Simulation summary

When CdPb4S2Se3 (R3m) (at 2 GPa) is calculated with PBEsol (remark: doubtful: the gap is so narrow that the bands may be inverted), the direction-averaged hole mass m_h (harmonic mean) is 0.190 mₑ.
Experiment gives Pd (Fm-3m) a volume of 14.71 Å³/atom (diffraction). We ran GFN1-xTB (tight binding) on dhcp Pd (P63/mmc) and found that its cell volume per atom is 15.8 Å^3/atom.